Calculated properties

1. orthorhombic ZnSb [Pbca]: r2SCANh formation energy per atom -0.10 eV per atom [measured: formation enthalpy = -0.0759 eV/atom (298 K)]
2. YMoO3 [Pnma]: r2SCANh formation energy per atom -2.86 eV per atom
3. MgB2C2 [Pnnm]: r2SCAN+rVV10 formation energy per atom -0.23 eV per atom
4. Sr2ErBiO6 [P21/c]: r2SCAN meta-GGA formation energy per atom -2.70 eV per atom
5. SrBe(PO4)F [P21/c]: r2SCAN+rVV10 formation energy per atom -3.22 eV per atom
6. NdMg12 [I4/mmm]: r2SCAN meta-GGA formation energy per atom -0.06 eV per atom
7. Co5Ni4 [I4/mmm]: r2SCAN meta-GGA formation energy per atom 0.00 eV per atom
8. TlZn3GaO6 [R3m]: r2SCAN meta-GGA formation energy per atom -1.53 eV per atom
9. La2Pd15Ag2 [R-3m]: r2SCAN meta-GGA formation energy per atom -0.38 eV per atom
10. antiperovskite Ca3SnO [Pm-3m]: HSE06 hybrid DFT formation energy per atom -1.67 eV per atom
11. Ti5Si4 [P41212]: r2SCAN meta-GGA formation energy per atom -0.82 eV per atom [measured: formation enthalpy = -683 kJ/mol, or -0.786 eV/atom (mass spectrometry)]
12. Ca5VO6 [C2/m]: r2SCAN+rVV10 formation energy per atom -3.10 eV per atom
13. Zn2SnSiP4 [I-4]: r2SCAN meta-GGA formation energy per atom -0.33 eV per atom
14. Ni2C6P2O9 [P-43m]: r2SCAN+rVV10 formation energy per atom -0.94 eV per atom
15. LaSc7In24S48 [R3]: r2SCANh formation energy per atom -1.12 eV per atom
16. Ag16Be8Si8Te31S [P1]: HSEsol formation energy per atom -0.25 eV per atom
17. Hg6Tl2Te [Fmmm]: r2SCAN meta-GGA formation energy per atom -0.09 eV per atom
18. IrOsSb4C6O6F26 [P1]: r2SCAN+rVV10 formation energy per atom -1.90 eV per atom
19. antiperovskite Ba3SnO: r2SCAN meta-GGA formation energy per atom -1.62 eV per atom
20. CaGe2O5 [P-1]: r2SCAN meta-GGA formation energy per atom -2.27 eV per atom
21. Ba9Ca17SnO27 [P3m1], non-spin-polarized: r2SCAN0 formation energy per atom -2.88 eV per atom
22. CeAuZn [Pnma]: r2SCAN meta-GGA formation energy per atom -0.68 eV per atom
23. K2NaGaAs2 [Ibam]: r2SCAN+rVV10 formation energy per atom -0.65 eV per atom
24. Bi4Ti3O12 [Cc]: HSE06 hybrid DFT formation energy per atom -2.12 eV per atom